With B3LYP, we obtain for Cd15SnSe16 (Im-3m, no. 229) a ΔEf of -0.6 eV/atom. With r2SCAN+rVV10, we obtain for SiTeS (P2_1/c, no. 14) a modulus of rigidity of 11 GPa and a modulus of elasticity of 28 GPa. With r2SCAN+rVV10, we obtain for the (11-20) face of Pd3Se8 (R-3, no. 148) a γ_surf of 0.6 J m⁻². With r2SCAN, against HSE06's band edges, we obtain for interstitial C in Bi3Ga5O12 (Ia-3d) a donor ionization energy of 1.78 eV, an acceptor transition level relative to the valence band maximum of 2.63 eV and an ionization energy of the deepest defect level, measured from the nearer band edge of 1.97 eV. Calculations on BeGeN2 (I-42d) with r²SCAN yield a bulk modulus B0 of 209 GPa. With HSE, we obtain for Fe3Al2Si4 (Cmcm, no. 63) a calculated bandgap energy of 0.0 eV. With r²SCAN, we obtain for the (201) face of NbSn (P2_13, no. 198) a γ_surf of 1.4 J m⁻². Calculations on the (123) face of scheelite-type SrZnF4 with r²SCAN (remark: perhaps lowered by a distortion) yield a γ_surf of 0.6 J m⁻². Calculations on Zn8PdAl15O32 (C2/m) with r2SCANh yield a density ρ of 4.84 g/cm3 and an E_compound − E_competing phases of 12 meV atom⁻¹. Calculations on Tl2HgSiSe4 (I-42m, no. 121) with r2SCAN+rVV10, without spin-orbit coupling, over all directions yield a conduction-band effective mass of 0.51 m₀. Calculations on Ruddlesden-Popper K3Mn2F7 with r2SCAN+U+rVV10 yield a maximum on-site magnetic moment of 4.21 μB, a saturation magnetization of 0.00 T and a lowest energy among non-FM spin configurations, referenced to FM of -31 meV per magnetic atom. With r²SCAN, we obtain for the (105) face of Nb2Al3 (I4/mmm, no. 139) a γ_surf of 1.5 J m⁻². With HSE06+D3, we obtain for Sb2S3 (diantimony trisulfide) (R-3m, no. 166) a total magnetic moment per atom of 0.0 Bohr magnetons per atom. With r2SCAN+rVV10, we obtain for CuTa2Te4 (P2_1/m, no. 11) a bulk modulus B0 of 68 GPa. Calculations on MnRhBi3 (Cmmm, no. 65) with r2SCAN+rVV10 yield a modulus of rigidity of 13 GPa and a modulus of elasticity of 35 GPa. Calculations on CdGa4As4S (R3m) with r²SCAN yield a density ρ of 5.16 g/cm3, an E_compound − E_competing phases of 8 meV atom⁻¹ and a cohesive energy of 3.19 eV/atom. With r2SCAN+rVV10, we obtain for Ce2InO2 (I4/mmm, no. 139) a ΔEf of -2.6 eV/atom. With r²SCAN, we obtain for the (2-1-12) face of Hf6CN2 (P-31m, no. 162) a γ_surf of 2.0 J m⁻². Calculations on Sr5Ta4O15 (P-3m1, no. 164) with DD-r2SCANH with spin-orbit coupling yield a calculated bandgap energy of 5.3 eV. As measured, it has a band gap of 4.75 eV (powder). With r2SCAN+rVV10, we obtain for RbLiSe (P4/nmm, no. 129) a density ρ of 3.65 g/cm3, an E_compound − E_competing phases of -52 meV atom⁻¹ and a cohesive energy of 3.11 eV/atom. With r2SCAN+rVV10, we obtain for the (02-1) face of Cd3Bi4Sb2 (P-1, no. 2) an E_vac − EF of 4.1 eV. With r2SCAN+U, we obtain for Y2MnSe4 (Fd-3m, no. 227) a ΔEf of -1.8 eV/atom. Calculations on the (11-22) face of GdCo4B (P6/mmm, no. 191) with RPBE yield a hydrogen adsorption energy calculated with the RPBE functional of -0.78 eV, a sulfur adsorption energy calculated with the RPBE functional of -3.129 eV and a RPBE adsorption energy of H relative to that of S of 2.35 eV. With RPBE, we obtain for the (101) face of SmPdGa (Pnma, no. 62) a hydrogen adsorption energy calculated with the RPBE functional of -0.37 eV. Calculations on SnTaO3 (C2, no. 5) with r²SCAN yield a bulk modulus B0 of 72 GPa. Calculations on RbCuTe3 (P-1, no. 2) with r²SCAN yield a modulus of rigidity of 10 GPa and a modulus of elasticity of 25 GPa. Calculations on Pr3Th5As8 (R-3m, no. 166) with r2SCAN+rVV10 (remark: 4f moments left out) yield a total magnetic moment per atom of 0.0 Bohr magnetons per atom. With r2SCAN+rVV10, we obtain for AuTeSe (P2/c, no. 13) a bulk modulus B0 of 46 GPa. With r2SCANh, we obtain for Sc2InS4 (Fd-3m, no. 227) a total magnetic moment per atom of 0.0 Bohr magnetons per atom. With r²SCAN, we obtain for In7Ga24VN32 (P-43m, no. 215) a volume of 12 Å^3/atom. Calculations on Ni4TiGeO8 (F-43m, no. 216) with r2SCAN+U yield a modulus of rigidity of 81 GPa and a modulus of elasticity of 213 GPa. Calculations on the (111) face of NiGaSi (F-43m, no. 216) (spin-restricted) with r²SCAN yield a γ_surf of 1.4 J m⁻².